## LaInF6 in Fm-3m
DSH+SOC results
theoretical min. direct gap: 12.82 eV

## Rb₂AsF₅ in I4mm, in the Cs₂AsF₅ lattice
SCAN+rVV10 results
theoretical min. direct gap: 5.325 eV

## Mg₂SnSiN₄ in I4̄2m
DFT-HSE06 results
theoretical min. direct gap: 3.181 eV

## Mg₃AlGaSe₆ in R3m
DFT-HSE06 results
theoretical min. direct gap: 0.519 eV

## SnGeS₃ in R3̄
DFT-HSE06 results
theoretical min. direct gap: 0.916 eV
experiment: SnGeS3 (P21/c): band gap 2.23 eV

## BaSbAsO6 in P312
DFT-HSE06 results
theoretical min. direct gap: 5.117 eV
hole effective mass mh* harmonically averaged over directions: 2.802 m0

## Cs₃KAu₄ in Pm3̄m, in the Cs₃RbAu₄ lattice
B3PW91 results
theoretical min. direct gap: 2.745 eV

## K₂ThBr₆ in P3̄1m, +2% strain applied along the [112̄0] axis
r2SCAN+rVV10+SOC results
theoretical min. direct gap: 4.367 eV

## CsKS in R-3m
DFT-PBEsol results
theoretical min. direct gap: 2.387 eV

## Ga₂SeTe₂ in Cc, -0.5% biaxial strain parallel to (010)
GW (G0W0 from r2SCAN) results
theoretical min. direct gap: 2.196 eV
experiment: unstrained Ga2SeTe2 (defect zincblende, vacancies without long-range order, F-43m): band gap 1.27 eV (optical transmission and reflectance)

## InSnSe₃ in P3̄1m
r2SCAN+rVV10 results
theoretical min. direct gap: 0.931 eV

## Pb3MgSe2Te2 in R3m, on the lattice of Pb3CdSe2Te2
DFT-HSE06 results
theoretical min. direct gap: 1.015 eV

## GaAl3BP5 in R3m, +2% biaxial strain in the (0001) plane, other dimensions held
r2SCAN+rVV10 results
theoretical min. direct gap: 1.032 eV

## Ga3B2Sb5 in Imm2
DFT-HSE06 results
theoretical min. direct gap: 0.762 eV

## BeZn2O3 in Imm2
DD-RSH-CAM results
theoretical min. direct gap: 5.308 eV

## Ca₃AsIBr₂ in P4/mmm
DFT-PBEsol results
theoretical min. direct gap: 1.287 eV

## RbMgSbCl6 in P312
AM05 results
theoretical min. direct gap: 3.526 eV

## Ga₂In₃N₅ in R3m
DFT-HSE06 results
theoretical min. direct gap: 1.036 eV

## Zn5SSe3Te in R3m
DFT-HSE06 results
theoretical min. direct gap: 1.347 eV

## LiTiRhPb in F4̄3m
DFT-HSE06 results
theoretical min. direct gap: 1.979 eV

## BaSr₂CaS₄ in P2/m
DFT-PBEsol results
theoretical min. direct gap: 2.121 eV

## InGa₇Sb₈ in R3m
DFT-HSE06 results
theoretical min. direct gap: 0.469 eV

## cubic BaF₂ in Fm3̄m, -3% biaxial strain parallel to (001)
PBE0 results
theoretical min. direct gap: 9.832 eV
experiment: unstrained BaF2 (Fm-3m): smallest direct gap 11.0 eV (far-UV reflectance)

## Ba3SrZn2P2Sb2 in Pm
rev-vdW-DF2 results
theoretical min. direct gap: 0.430 eV

## CuBSe₂ in I4̄2d, in the CuBS₂ lattice
DFT-HSE06 results
theoretical min. direct gap: 1.879 eV

## Lu₅ScWO₁₂ in P1
TASK results
theoretical min. direct gap: 3.667 eV

## TiSi4C5 in I-4, +3.6% biaxial strain in the (001) plane, other dimensions held
DFT-HSE06 results
theoretical min. direct gap: 2.907 eV

## Ti₃S₂Se₄ in P3m1, in the Zr₃S₂Se₄ lattice
HSE06+D3(BJ) results
theoretical min. direct gap: 0.835 eV

## Ba₅Ta₄O₁₅ in P3̄m1, -1.6% strain applied along the [11̄00] axis
r2SCAN50 results
theoretical min. direct gap: 7.958 eV
ΔE vs. the undeformed cell: 2.670 meV/atom
uniaxial stress σ (positive in tension): -3.848 GPa

## ilmenite-type ZnSnO₃, +1.2% strain applied along the [0001] axis
r2SCAN+rVV10 results
theoretical min. direct gap: 2.265 eV
experiment: unstrained ZnSnO3 (R-3): band gap 3.7 eV (powder, optical absorption)

## Al₃BP₄ in P4̄m2
DFT-r2SCAN results
theoretical min. direct gap: 1.252 eV

## La3LuO6 in P3m1, at 20 GPa
DFT-HSE06 results
theoretical min. direct gap: 5.392 eV